{"formula": "Cu3HfS4", "sg": "P-43m", "xc": "AM05", "volume [Å^3/atom]": 20.7}
{"formula": "CoCrNb", "sg": "Imma", "case": "under an applied pressure of 12 GPa", "xc": "r2SCAN", "volume [Å^3/atom]": 12.5}
{"formula": "CuPdBa2", "sg": "R3m", "xc": "SevenNet-0 (machine-learned potential)", "volume [Å^3/atom]": 37.8}
{"formula": "Ag4Nb", "sg": "I4/m", "case": "(001) plane strained biaxially by -3%", "xc": "LDA", "volume [Å^3/atom]": 16.0}
{"formula": "HAlO2", "sg": "Cmc21", "xc": "r2SCAN+rVV10", "volume [Å^3/atom]": 7.9, "expt.": "volume 8.16 Å³/atom (diffraction)"}
{"formula": "Al2LaCaSi2", "sg": "C2/m", "xc": "PBEsol", "volume [Å^3/atom]": 22.0}
{"formula": "MnO", "sg": "Cmc21", "xc": "HSE12s", "remark": "doubtful: it relaxed to a cell whose proportions differ from the given one's by over 8%", "volume [Å^3/atom]": 13.3, "expt.": "MnO (Fm-3m): volume 11.02 Å³/atom (diffraction)"}
{"formula": "HfPt2Au", "sg": "I4/mmm", "xc": "PET-MAD-S 1.6 (machine-learned potential)", "volume [Å^3/atom]": 16.7}
{"formula": "VTiSi2", "sg": "Immm", "xc": "rev-vdW-DF2", "volume [Å^3/atom]": 13.9}
{"formula": "Ta5Ti", "sg": "P2/m", "xc": "HSE06", "volume [Å^3/atom]": 17.9}
{"formula": "Zn2SrP2", "sg": "I4/mmm", "xc": "r2SCAN", "volume [Å^3/atom]": 20.0}
{"formula": "Cu2AuPt2", "sg": "C2/m", "xc": "rev-vdW-DF2", "volume [Å^3/atom]": 14.7}
{"formula": "GaCaN", "sg": "P4/mmm", "xc": "PET-MAD-S 1.6 (machine-learned potential)", "volume [Å^3/atom]": 16.2, "expt.": "GaCaN (P4/nmm): volume 16.05 Å³/atom (diffraction)"}
{"formula": "RuNbZrC", "sg": "P-6m2", "xc": "PET-MAD-S 1.6 (machine-learned potential)", "volume [Å^3/atom]": 14.7}
{"formula": "SnAlLiS4", "sg": "I-4", "xc": "SevenNet-l3i5 (machine-learned potential)", "volume [Å^3/atom]": 24.0}
{"formula": "SnAg2BeSe4", "sg": "I-4", "xc": "r2SCAN", "volume [Å^3/atom]": 24.5}